First-principles data

[CHGNet 0.3.0 (machine-learned potential)] ZrMoP (space group P-62m), (0001)-plane biaxial strain: -1.6%: strain energy = 4.089 meV atom⁻¹, mean in-plane normal stress in the tension-positive convention = -2.203 GPa
[PET-MAD-S 1.6 (machine-learned potential)] Li2NbBiO6 (space group R-3), ε_biax = -3% in the (11-20) plane, all other strains zero: strain energy = 23.21 meV atom⁻¹, mean in-plane normal stress in the tension-positive convention = -11.89 GPa
[PET-OMat-S (machine-learned potential)] TiFeCoPt (space group P4mm): elastic stiffness c11 = 163.2 GPa, elastic stiffness c12 = 173.9 GPa, elastic stiffness c13 = 136.4 GPa, elastic stiffness c33 = 263.3 GPa, elastic stiffness c44 = 79.02 GPa
[DFT-r2SCAN] cubic perovskite CaFeO3 (space group Pm-3m): total magnetic moment per atom = 0.7 μB per atom
[GW (G0W0@PBE)] cubic perovskite CaZrO3: calculated minimum vertical band gap = 5.146 eV
[PBE+U] SrAgCrF7 (space group C2): ΔHf = -2.9 eV/atom
[PBEsol+D3] CdHgPCl (space group Pmm2), (010)-plane biaxial strain: -1.2%: electron effective mass = 0.17 m0
[non-SCC DFTB (tight binding)] β-quartz SiO2, uniaxial strain ∥ [11-20]: -1%: volume per atom = 13 Å³/atom [experimental value: unstrained SiO2 (P6222): volume = 13.23 Å³/atom (diffraction)]
[DFT (LDA)] TaNbBi2 (space group Imm2) (remark: doubtful): isotropic shear modulus μ (Hill approximation) = 45.90 GPa, Hill Young's modulus EH = 123.5 GPa, Poisson's ratio (Hill) = 0.345, isotropic aggregate VP = 3.873 km/s, S-wave velocity of the polycrystalline material = 1.885 km/s, ΘD (elastic) = 224.2 K
[PBE+D3] LuInO3 (space group P63/mmc): ΔHf = -2.7 eV/atom
[DFT (LDA)] MgPbO2 (space group P4mm): volume per atom = 17 Å³/atom
[DFT-r2SCAN] AuSbS2 (space group R3m): average DOS within approximately ±0.2 eV of the Fermi level = 0.181 states/eV per atom, average electron speed at the Fermi level = 4.354 10⁵ m/s
[PET-MAD-S 1.6 (machine-learned potential)] CsCl (space group P63/mmc): energy difference ΔE vs. the rock salt (B1) structure = 54.62 meV atom⁻¹
[Stillinger-Weber (force field)] ordered CdTe0.25S0.75 (space group P-43m), uniaxial strain ∥ [111]: +1.6%: strain energy = 1.995 meV atom⁻¹, uniaxial stress σ (positive in tension) = 1.485 GPa
[HSE06@PBE] Sr2BiAsO6 (space group I4/m): calculated minimum vertical band gap = 3.687 eV
[DFT (LDA)] CsMgCl3 (space group R-3m): ΔHf = -2.2 eV/atom
[EAM (force field)] Co2PtAl (space group Pmmm), -1.6% biaxial strain in the (100) plane: strain energy = 4.993 meV atom⁻¹, mean in-plane normal stress in the tension-positive convention = -3.781 GPa
[DFT-PBEsol] Pb2SbNbO6 (space group Amm2), +2.4% biaxial strain in the (001) plane: volume per atom = 16 Å³/atom
[DFT-PBE] HfZrTiN3 (space group P3m1): average DOS within approximately ±0.2 eV of the Fermi level = 0.339 states/eV per atom
[PET-OMat-S (machine-learned potential)] C15b ZrNi5: ΔHf = -0.3 eV/atom [experimental value: formation enthalpy = -209.9 kJ/mol (powder, calorimetry)]
[DFT-PBE] TaSbO5 (space group Pmc21): volume per atom = 16 Å³/atom
[PBE+D3(BJ)] 3R-MoSSe (space group R3m): electron effective mass = 0.57 m0
[DFT-PBEsol] Ca3HfTi2O9 (space group P-3m1), on the lattice of Sr3HfTi2O9: hole eff. mass (directional harmonic avg.) = 1.312 m0
[DFT-PBE] ordered W0.5Mo0.5O3 (space group P4/nmm), (110)-plane biaxial strain: +1%: calculated minimum vertical band gap = 0.431 eV
[GFN1-xTB (tight binding)] ZrS2, two-dimensional structure, biaxially strained in plane by +1%: lowest zone-center optical phonon frequency (negative if imaginary) = 155.7 1/cm
[DFT-PBEsol] Li4AsH (space group I41/a): hole eff. mass (directional harmonic avg.) = 0.984 m0
[DFT (LDA)] TiN, P = 10 GPa: average DOS within approximately ±0.2 eV of the Fermi level = 0.380 states/eV per atom, average electron speed at the Fermi level = 7.615 10⁵ m/s
[PET-MAD-S 1.6 (machine-learned potential)] AgSe (space group F-43m) (remark: without LO-TO splitting): top zone-centre optical mode = 165 1/cm
[DFT-HSE06] GeBi2Te4, sheet (remark: doubtful): electron affinity = 4.1 eV
[HSEsol] Bi2S3 (space group R-3m): calculated minimum vertical band gap = 0.994 eV [experimental value: Bi2S3 (Pnma): smallest direct gap = 1.7 eV (electrodeposited film)]
[DFT-PBE] L21 TiCo2Mn: ΔHf = -0.3 eV/atom
[PBE+D3(BJ)] WMo3S8 (space group Pmm2): lattice parameter along the a axis = 3.150 Å, lattice constant b = 12.09 Å, unit-cell edge length c = 5.456 Å, density ρ = 5.822 g/cc, average nearest-neighbor distance ⟨dNN⟩ = 2.400 Å, minimum first-shell coordination distance d_min of W = 2.399 Å